Simulation summary

Within DFT (LDA), a 2D sheet of CdBr2 in R-3m (N = 2 layers) is found to have an ionisation energy of 7.09 eV.

Within DFT-PBEsol, a Na atom occupying a Sr lattice site in SrCa2Pt9 in R-3m (substitution level 1/4) (remark: doubtful) is found to have a ΔE_sub of 2.18 eV.

A neutral vacancy on the Zn sublattice (site 3 of 3) in CdZn5O6 in C2/m (periodic cell with 24 atoms) was studied in DFT (LDA) (remark: doubtful: the moment doesn't fit the electron count, so bands are partly filled on this k-mesh), where its net spin magnetization integrated over the cell equals 1.798 μB and its maximum spin magnetic moment on a single atom equals 0.148 μB.

Within DFT-PBEsol, the (11-20) surface of VMo2C2 in R-3m (7.4 Å film) is found to have a calculated Eg of 0.00 eV.

Within PET-OMAD-S (machine-learned potential), the Ba8Sr6Ir(11-20) surface in R-3 (11.4-Å-thick slab) is found to have a specific surface energy of 0.25 J/m².

the beta-PbO2(110) surface (3.5-Å-thick slab) was studied in mTASK (remark: doubtful), where its vacuum work function equals 6.04 eV.

Within sX-LDA, the TlCuHfS3(110) surface in Cmcm (10.6-Å-thick slab) is found to have an ionisation energy of 5.65 eV.

CsLaSTe in R3m was studied in DFT-HSE06, where its calculated widest band gap in the vicinity of the Fermi level equals 2.326 eV and its calculated HOMO-LUMO gap equals 2.326 eV.

Within DFT-HSE06, a (11-20) surface slab of Y2CF2 (thickness ≈ 7 Å, indices referred to the ordered cell, Bi substituted for the outermost Y) is found to have a calculated Eg of 1.44 eV.

Ti2TaNbC4 in P4mm was studied in DFT-r2SCAN, where its average DOS within approximately ±0.4 eV of the Fermi level equals 0.263 states/eV per atom.

The (010) surface of Ca2CoTeO6 in P21/c (11.2 Å film) was studied in SevenNet-0 (machine-learned potential), where its specific surface energy equals 1.00 J/m².

Within DFT-HSE06, Au substituting for Rh in WMoIrRh in Pmmm (1 in 8) is found to have an average DOS within approximately ±0.4 eV of the Fermi level of 0.387 states/eV per atom.

the Cd3ZnS3Te(010) surface in Cm (6.2-Å-thick slab) was studied in PET-MAD-S 1.6 (machine-learned potential), where its specific surface energy equals 0.33 J/m².

Within DFT-PBEsol, ordered TaW4.5Mo0.5 in I4/mmm is found to have an average DOS within approximately ±0.4 eV of the Fermi level of 0.416 states/eV per atom.

Within DFT-r2SCAN, the Pd3Cu(0001) surface in P63/mmc (6.7-Å-thick slab) is found to have an average nearest-neighbor distance ⟨dNN⟩ of 2.672 Å, a separation of the film's two opposite outermost atomic planes of 4.459 Å and a minimum nearest-neighbour distance of 2.665 Å.

Within DFT-r2SCAN, W substituting for Hf in HfCoGe2 in P4/nmm (1 in 8) is found to have an a of 3.754 Å, a c-axis lattice parameter of 8.727 Å, a doped-site bond distance d_avg, averaged over the 12 nearest neighbours of 2.817 Å and a ΔV_atom/V_atom of -1.548 %.

An Au atom occupying a Sn lattice site in RbSn2Cl5 in Fmmm (substitution level 1/8) was studied in r²SCAN-L (remark: doubtful: it includes the strain energy of another functional's geometry), where its ΔE_sub equals 2.51 eV.

Within BEEF-vdW, Mn2FeCo7 in P1 is found to have a calculated Eg of 0.00 eV.

The (110) surface of AgCu5 in P4/mmm (7.5 Å film) was studied in DFT (LDA), where its vacuum work function equals 4.62 eV.

Within rVV10, a 2D sheet of Nb2CSe2 in P-3m1 (thickness 1 layer) is found to have a heat of formation of -0.70 eV/atom.

Experimentally, GaAl3N4 (alloy, P63mc) has a band gap of 5.2 eV (film, doped, 295 K, photoluminescence). GaAl3N4 in I-42m was studied in DD-RSH-CAM, where its calculated widest band gap in the vicinity of the Fermi level equals 5.523 eV and its calculated HOMO-LUMO gap equals 5.523 eV.

A Ta atom occupying an In lattice site in TlSe-type In0.5Ga0.5Te (substitution level 1/8) was studied in DFT-r2SCAN (remark: doubtful: the moment doesn't fit the electron count, so bands are partly filled on this k-mesh), where its net spin magnetization integrated over the cell equals 1.213 μB and its maximum spin magnetic moment on a single atom equals 1.081 μB.

A neutral vacancy on the Nb sublattice (12-fold site) in Nb3VRu4 in P4/mmm (periodic cell with 32 atoms) was studied in DFT-HSE06, where its average DOS within approximately ±0.4 eV of the Fermi level equals 0.665 states/eV per atom.

A Mg atom occupying a Ni lattice site in beta-NiAl (substitution level 1/16) was studied in DFT-r2SCAN, where its ΔE_sub equals 2.12 eV.